Au1 C2 Cr4 Ge1 in P6̄m2, No. 187 by DFT-LDA -> D(E) averaged from about 0.2 eV below to about 0.2 eV above EF 0.934 states/eV per atom
Mg8 Se1 Te7 in Fmm2, No. 42, +1.5% equibiaxial strain in (100) by DD-RSH-CAM -> calculated minimum direct energy gap 3.342 eV
Al1 Ga1 in R3̄m, No. 166, -1% equibiaxial strain in (0001) by DFT (PBEsol) (remark: doubtful: the k-mesh, or the interpolation on it, may be too coarse) -> mean atomic volume 16.5 Å³/atom
C₂H₅O₃Re in P2₁/c, No. 14, 6 GPa by SG4 (remark: doubtful) -> directionally averaged hole effective mass (harmonic mean) 3.008 m₀
P4 Sb1 Y5 in R3̄m, No. 166, -4.5% biaxial strain parallel to (101̄0), zero out-of-plane strain by r2SCAN meta-GGA -> mean nearest-neighbor separation 2.751 angstrom, min. Y–1NN distance 2.715 angstrom, d_max from Y to its first coordination shell 3.008 angstrom
Au3 In1 Ni1 in I4mm, No. 107, +1% equibiaxial strain in (100) by AM05 -> D(E) averaged from about 0.2 eV below to about 0.2 eV above EF 0.570 states/eV per atom
Cr1 Mn2 Te6 in C2/m, No. 12 by rev-vdW-DF2 -> mean atomic volume 25.3 Å³/atom
Fe2 K6 O5 in Cm, No. 8, under uniaxial strain of +0.8% in the [001] direction by HSE06 hybrid DFT -> mean atomic volume 20.4 Å³/atom
Ba2 S3 Zn1 in Pnma, No. 62 by HSE06 hybrid DFT -> mean atomic volume 26.9 Å³/atom [experiment: volume 26.74 Å³/atom (diffraction)]
Cl4 Cs2 I2 Sn1 in I4/mmm, No. 139 by DFT-LDA -> calculated minimum direct energy gap 1.132 eV
KSmO2 in R-3m, +1.5% uniaxial strain along [11-20] by DFT (PBEsol) -> calculated Eg 0.00 eV
Cr2 Mo1 Te6 in C2/m, No. 12, at the lattice parameters of V₂MoTe₆ by HSE06 hybrid DFT (remark: doubtful) -> net magnetic moment μ 0.43 μB/atom
ScInGaAlS6 in R3 by DFT (PBEsol) (remark: doubtful) -> me* 0.71 m₀
C₃H₅N₅ in P2₁/c, No. 14, 2 GPa by PET-OMat-S+D3(BJ) (machine-learned potential) -> minimum optical phonon frequency ω_min at the Γ point (imaginary modes negative) 60.49 cm^-1
ilmenite NiTiO₃, 12 GPa by HLE17 (remark: doubtful) -> me* 2.71 m₀
Cu2 S3 Sn1 in P3̄m1, No. 164, at the lattice parameters of Cd₂SnS₃ by DFT-LDA -> D(E) averaged from about 0.2 eV below to about 0.2 eV above EF 0.208 states/eV per atom
Al1 Cr1 Ni2 in P4₂/mmc, No. 131 by r2SCAN meta-GGA -> formation energy per atom -0.28 eV/atom
W3Co2Cu3 in P-62m by r2SCAN meta-GGA -> formation energy per atom 0.39 eV/atom
Ag1 Cd1 Ni2 Sc4 in R3̄m, No. 166 by BLYP -> D(E) averaged from about 0.2 eV below to about 0.2 eV above EF 0.784 states/eV per atom
Mo1 Ni3 in R3̄m, No. 166, at the lattice parameters of MoPd₃ by r2SCAN meta-GGA -> compression modulus 52 GPa
Ba4Zr3S10 in I4/mmm, +3% uniaxial strain along [110], other dimensions held by DFT-LDA -> calculated Eg 0.21 eV
Hg3 Se5 Te1 Zn3 in C2/m, No. 12 by MS1 (remark: doubtful: it includes the strain energy of another functional's geometry) -> formation energy per atom -0.13 eV/atom
As5 Ba2 Co4 Cu2 in I4/mmm, No. 139 by DFT (PBE) -> formation energy per atom -0.45 eV/atom
Se3 Ti1 in Cmcm, No. 63 by HSE06+D3(BJ) (remark: doubtful) -> calculated minimum direct energy gap 0.638 eV